HgBe4S5 (space group I-4) by DFT-HSE06 → computed minimum direct energy gap 4.255 eV, median ħω of optical transitions 8.041 eV
CI4 (space group Fdd2) by r2SCAN+D3(BJ) → computed minimum direct energy gap 1.386 eV
AuGaCl4 (space group P-1, triclinic) by HSE06+D3(BJ) → computed minimum direct energy gap 4.036 eV
PtHgF6 (space group R-3), +1.6% uniaxial strain along [0001] by DFT (LDA) → computed minimum direct energy gap 1.521 eV
CS2 (space group Pa-3, cubic), -0.8% (001) biaxial strain by HSE06+D3 → computed minimum direct energy gap 4.452 eV, elastic strain energy 0.126 meV per atom, mean biaxial stress (tension positive) -0.024 GPa
orthorhombic MoF6, uniaxial [001] strain of -0.75% by HSE06+D3(BJ) → computed minimum direct energy gap 5.791 eV
SrO2 (space group Pnma, orthorhombic), -1.6% (001) biaxial strain by DFT (LDA) → computed minimum direct energy gap 2.735 eV
WS2 (space group P-6m2, hexagonal), 4.5 GPa by HSEsol → computed minimum direct energy gap 2.541 eV, direction-averaged hole mass mh (harmonic mean) 0.714 mₑ [observed: WS2 (phase not stated) at ambient pressure: smallest direct gap = 1.93 eV (single crystal, 5 K, exciton transition at K point, optical absorption); WS2 (single layer, P63/mmc): hole mass = 0.4 m_e (monolayer, film, 110 K, ARPES)]
CdHgZn2Te4 (space group Pm, monoclinic), +1.2% (001) biaxial strain by DFT-PBEsol → computed minimum direct energy gap 0.244 eV
tetragonal CsAuBr3 perovskite (space group I4/mmm, tetragonal) by HSE06@PBE → computed minimum direct energy gap 1.080 eV [observed: optical gap = 1.6 eV (distorted perovskite, optical reflectivity)]
MgCd6ZnS8 (space group P-42m, tetragonal), 4 GPa by DFT-HSE06 → computed minimum direct energy gap 2.696 eV
Ba3GeO (space group Pm-3m, cubic), in the Ba3SnO lattice by LC-ωPBE → computed minimum direct energy gap 3.625 eV [observed: Ba3GeO (Pnma): optical gap = 0.58 eV (at an unstated temperature, by diffuse reflectance, on a polycrystal)]
ScAlN2 (space group Pca21, orthorhombic) by PBE0 → computed minimum direct energy gap 3.771 eV
Ga4As3Bi (space group P-43m, cubic) by DFT-HSE06 → computed minimum direct energy gap 0.313 eV
Mg3Al2S6 (space group R3, rhombohedral) by r2SCAN0 → computed minimum direct energy gap 5.234 eV
AlGaN2 (space group P3m1, trigonal) by HSE06@PBE → computed minimum direct energy gap 4.101 eV